SevenNet-0 (machine-learned potential) gives Sn2GeSiO8 [I-4] a volume of 10.5 Å³ per atom. In experiments on CsAu (Pm-3m) at ambient pressure, the volume is 38.71 Å³/atom (diffraction). DFT-PBEsol predicts that caesium auride (CsAu) [Pm-3m] (at a pressure of 8 GPa) has a volume of 27.9 Å³ per atom. DFT-r2SCAN gives Co4ZnIn3 [P4/mmm] a volume of 13.9 Å³ per atom. DFT-r2SCAN predicts that Hg2Pb2SeTe3 [R-3m] has a volume of 30.2 Å³ per atom. DFT-PBEsol gives La4PdIrSn8 intermetallic [Cm] a volume of 26.2 Å³ per atom. DFT-r2SCAN gives Co2MnNi6 intermetallic [C2/m] a volume of 10.9 Å³ per atom. DFT-r2SCAN predicts that CdZn3Se3Te [Imm2] has a volume of 25.6 Å³ per atom. As measured, C12H4I4O2S4 (P-1) at ambient pressure has a volume of 17.76 Å³/atom (300 K, diffraction). r²SCAN+D3(BJ) gives C12H4I4O2S4 [P-1] (at a pressure of 4.5 GPa) a volume of 14.1 Å³ per atom. PET-OMat-S (machine-learned potential) predicts that GaHg2AgSe3S [Cm] has a volume of 27.2 Å³ per atom. SevenNet-l3i5 (machine-learned potential) predicts that La2Ni4CoSi3 (lanthanum nickel cobalt silicide) [P-4m2] has a volume of 15.9 Å³ per atom. DFT-r2SCAN predicts that Hg4PbS3Te2 [I4/mmm] has a volume of 25.3 Å³ per atom. SG4 gives V2Cu intermetallic [Fmmm] ((001)-plane biaxial strain: +1.6%) a volume of 12.7 Å³ per atom.